crystal	space group	system	theory	remark	result	experiment
CuAu7	Fmmm	-	DFT (LDA)	-	density of states within about 0.2 eV of the Fermi level 0.283 states/eV per atom	-
C8H8OSe2	P-1	at 0.5 GPa	BEEF-vdW	-	hole mass (harmonic mean over directions) 2.344 m_e	-
La4H11F	Cm	-	r2SCAN-L	doubtful: it includes the strain energy of another functional's geometry	formation energy -1.0 eV/atom	-
MgPt5Al2	I4/mmm	-	PET-OMat-S (machine-learned potential)	-	formation energy -0.9 eV/atom	-
Ge2Sn4Se5Te	P3m1	-	DFT (LDA)	doubtful: it includes the strain energy of another functional's geometry	formation energy -0.3 eV/atom	-
Zr4N2O5	I4cm	-1% biaxial strain in the (110) plane	DFT-r2SCAN	-	volume 12 Å³/atom	-
MoTiSnSe6	P3m1	on the lattice of SnZrMoSe6	r2SCAN+rVV10	doubtful	density of states within about 0.2 eV of the Fermi level 0.281 states/eV per atom; spin polarisation near the Fermi level -22.75 %; largest spin moment on one atom 0.125 μB	-
ZrCr2MnO8	Cm	-	DFT-HSE06	doubtful: it includes the strain energy of another functional's geometry	formation energy -2.1 eV/atom	-
MnFeCoNi	I-4m2	-	DFT-PBEsol	-	formation energy 0.0 eV/atom	-
ordered Sn0.2Ge0.8S0.6Te0.4	R3m	+2.4% biaxial strain in the (0001) plane	DFT-PBEsol	-	volume 23 Å³/atom	-
Cs2N3Cl	P4/mbm	-	DFT-PBEsol	-	formation energy -0.8 eV/atom	-
SnSe	Imm2	-	rev-vdW-DF2	-	volume 27 Å³/atom	SnSe (Fm-3m): volume = 27.27 Å³/atom (diffraction)
Hg2ZnSTe2	P3m1	-	PET-MAD-S 1.6 (machine-learned potential)	without LO-TO splitting	highest zone-center phonon frequency 260 cm-1	-
Cu5Rh	Cmmm	-	DFT-r2SCAN	-	density 9.780 g/cm³; mean distance to the nearest neighbour 2.519 Å; lattice constant a 3.693 Å; lattice constant b 10.68 Å; lattice constant c 3.622 Å; mean distance from the Cu site to its 12 nearest neighbours 2.561 Å	-
FeLa2MgO6	C2/m	at 2 GPa	DFT-PBEsol	-	calculated band gap 0.0 eV	-
Sn8Si7C	R3m	at 4 GPa	DFT-r2SCAN	-	volume 24 Å³/atom	-
InCsI3	R-3	+1.5% biaxial strain in the (0001) plane	CHGNet 0.3.0 (machine-learned potential)	-	volume 51 Å³/atom	-
Y5Ga3	P63/mcm	-	DFT (LDA)	-	density of states within about 0.4 eV of the Fermi level 1.228 states/eV per atom	-
Cd2Hg2SeTe3	Ima2	-	DFT-HSE06	doubtful: it includes the strain energy of another functional's geometry	energy relative to the Amm2 order 8.230 meV/atom	-
LaYO2Te	I4mm	-1.6% biaxial strain in the (001) plane	SevenNet-0 (machine-learned potential)	-	volume 21 Å³/atom	-
Ni3Pd3FeMn	C2/m	-	DFT-HSE06	doubtful: the cell isn't fully relaxed	formation energy -0.4 eV/atom	-
Co2WNb2Ti	I4mm	-1.5% biaxial strain in the (001) plane	DFT-HSE06	-	calculated band gap 0.0 eV	-
AuBa2N	R-3m	-	MS-B86bl	-	volume 29 Å³/atom	-
SnCdZn2O4	Imm2	-	DFT-r2SCAN	-	density 5.475 g/cm³; mean distance to the nearest neighbour 2.048 Å; lattice constant a 5.611 Å; lattice constant b 5.660 Å; lattice constant c 8.134 Å; mean distance from the Zn site to its 4 nearest neighbours 2.011 Å	-